First-principles data

rock-salt CdTe / rev-vdW-DF2 / volume 28.9 Å³ per atom [expt.: CdTe (F-43m): volume = 34.01 Å³/atom (diffraction)]
Sn8Ge7C (F-43m) / PET-OMat-S (machine-learned potential) / bulk modulus 49 GPa
ordered ZnSe0.4Te0.6 (I-4m2) / PBE0 / calculated band gap 2.64 eV
Cs2LaV2O7 (P-1) / PBE+U / largest spin moment on one atom 1.010 μB
3R-CaSi2, initial space group R-3m, form 1 / r2SCAN / volume 22.4 Å³ per atom [expt.: CaSi2 (P-3m1): volume = 22.25 Å³/atom (diffraction)]
MnVO3 (R-3), pressurized to 3 GPa / PBEsol (remark: doubtful) / density of states within about 0.2 eV of the Fermi level 0.389 states/eV per atom / spin polarisation near the Fermi level -75.83 %
γ-TiAl (P4/mmm) / r2SCAN / elastic constant C13 89.09 GPa / elastic constant C33 184.0 GPa / elastic constant C44 124.2 GPa / Poisson's ratio (Hill average) 0.237 / longitudinal speed of sound in a polycrystal 7.624 km/s / transverse speed of sound in a polycrystal 4.476 km/s [expt.: TiAl (γ, P4/mmm): Poisson's ratio = 0.238]
Ta2WMoP4 (P3m1) / r2SCAN / formation energy -0.76 eV per atom
ZrTiS4 (P-4m2), at 4 GPa / GFN1-xTB (tight binding) / volume 17.8 Å³ per atom
ordered MnP0.5As0.5 (Pmn21), biaxial ε∥ = +3%, (001) plane / PBE (remark: doubtful: the average over energy may be far from the value at the Fermi level itself, and can even change the other way) / density of states within about 0.2 eV of the Fermi level 0.578 states/eV per atom
BaO6BrCl (Cc), +1.6% biaxial strain in the (010) plane / PBEsol / longest distance from Ba to its first shell of neighbours 3.007 Å / strain normal to the (010) plane -2.252 %
BaSrZr2O6 (Amm2), -0.5% biaxial strain in the (001) plane / SevenNet-0 (machine-learned potential) / energy relative to the unstrained cell 0.681 meV/atom / mean in-plane stress, positive in tension -1.455 GPa
LuNbO2Se2 (P-4m2) / PBE / calculated band gap 0.00 eV
Sc2O3 (P-421c) / PBEsol / volume 14.2 Å³ per atom [expt.: Sc2O3 (Ia-3): volume = 11.92 Å³/atom (diffraction)]
WVS4 (P-6m2), +3% biaxial strain in the (10-10) plane / r2SCAN+rVV10 / net magnetic moment 0.16 μB per atom
NaH (Fm-3m) / MACE-MPA-0 (machine-learned potential) (remark: without LO-TO splitting) / highest zone-center phonon frequency 495 cm⁻¹ [expt.: highest zone-centre phonon = 500.3 cm⁻¹ (powder, zone-centre TO phonon)]